In experiments on SiC (R3m), the volume is 10.33 Å³/atom (diffraction).
Q: What does PBE give for B1 carborundum?
A: The volume is 8.3 Å3/atom.

Q: What does Stillinger-Weber (force field) give for Zn3HgS4 (P-43m)?
A: The volume is 21.2 Å3/atom.

Q: What does MACE-MPA-0 (machine-learned potential) give for Li4ZrTiSi2O10 (#99)?
A: The volume is 10.9 Å3/atom.

As measured, Sb2Te3 (R-3m) has a volume of 31.24 Å³/atom (diffraction).
Task: estimate the LDA result for Sb2Te3 (R-3m).
Answer: volume 30.9 Å3/atom

In experiments on Li2CaGeO4 (I-42m), the volume is 10.89 Å³/atom (diffraction).
Task: estimate the PBEsol result for Li2CaGeO4 (I-42m).
Answer: volume 10.8 Å3/atom

Task: estimate the PBEsol result for L12 Ni3Pt.
Answer: volume 11.7 Å3/atom

Q: What does SevenNet-0 (machine-learned potential) give for InBAl2Sb4 (#25)?
A: The volume is 27.9 Å3/atom.

Q: What does PBE give for WGeSi (#107)?
A: The volume is 14.5 Å3/atom.

Task: estimate the PBE result for Na3AgGe2S6 (#1).
Answer: volume 25.2 Å3/atom

Task: estimate the PBEsol result for ZrPtSi2 (zirconium platinum silicide) (#26).
Answer: volume 16.2 Å3/atom

As measured, K3Sb (Fm-3m) has a volume of 38.29 Å³/atom (diffraction).
Task: estimate the PBEsol result for cubic tripotassium antimonide (#225).
Answer: volume 37.0 Å3/atom

Task: estimate the rev-vdW-DF2 result for GeBiSbTe4 (#160).
Answer: volume 31.8 Å3/atom

As measured, Pt (Fm-3m) has a volume of 15.08 Å³/atom (diffraction).
Task: estimate the PBEsol result for Pt (Fm-3m).
Answer: volume 15.1 Å3/atom

Task: estimate the PBEsol result for AuAlTe2 (gold aluminum telluride) (#160).
Answer: volume 30.2 Å3/atom

Task: estimate the r²SCAN result for In3PAsSb (#8).
Answer: volume 29.6 Å3/atom

Task: estimate the SevenNet-l3i5 (machine-learned potential) result for the Nb-W compound NbW (#67).
Answer: volume 17.1 Å3/atom

Q: What does rev-vdW-DF2 give for Nb2Mo2S3Se2Te3 (#6)?
A: The volume is 22.7 Å3/atom.

Q: What does PBEsol give for AgPt3Au2 (C2)?
A: The volume is 15.9 Å3/atom.

Task: estimate the PBEsol result for ScZnInO4 (scandium zinc indium oxide) (#160).
Answer: volume 12.5 Å3/atom

Q: What does EAM (force field) give for the Mg-Cu compound MgCu3 (#166)?
A: The volume is 14.9 Å3/atom.

Task: estimate the MACE-MPA-0 (machine-learned potential) result for Co3Ag3Cu3InPd2 (#156).
Answer: volume 16.3 Å3/atom

Task: estimate the rigid-ion Morse (force field) result for Mg5ZnO6 (C2/m).
Answer: volume 9.4 Å3/atom

Task: estimate the SevenNet-0 (machine-learned potential) result for InGa3O6 (Cm).
Answer: volume 11.9 Å3/atom

Experiment gives PbS (Fm-3m) a volume of 26.15 Å³/atom (diffraction).
Task: estimate the PET-OMat-S (machine-learned potential) result for galena (lead monosulfide).
Answer: volume 27.0 Å3/atom

Q: What does PBEsol give for SrPbHfTiO6 (Pmmm)?
A: The volume is 12.9 Å3/atom.

When CdSe (P63mc) is measured, the volume is 28.05 Å³/atom (diffraction).
Q: What does PBE+D3 give for zinc blende cadmium(II) selenide?
A: The volume is 28.8 Å3/atom.

Q: What does GFN1-xTB (tight binding) give for spinel MgGa2O4 (Fd-3m)?
A: The volume is 11.0 Å3/atom.

Task: estimate the rigid-ion Morse (force field) result for SnSi2O6 (#21).
Answer: volume 16.8 Å3/atom

Task: estimate the r²SCAN result for the Ca-Zn-Cu compound CaZn3Cu2 (#191).
Answer: volume 16.2 Å3/atom

Task: estimate the r2SCAN+rVV10 result for SnSb2Se2Te2 (#160).
Answer: volume 29.9 Å3/atom

Q: What does r2SCAN+rVV10 give for Ag6In8BiSb (silver indium bismuth antimonide) (#8)?
A: The volume is 23.2 Å3/atom.

Task: estimate the PBEsol result for TiPtSi2 (titanium platinum silicide) (#31).
Answer: volume 14.2 Å3/atom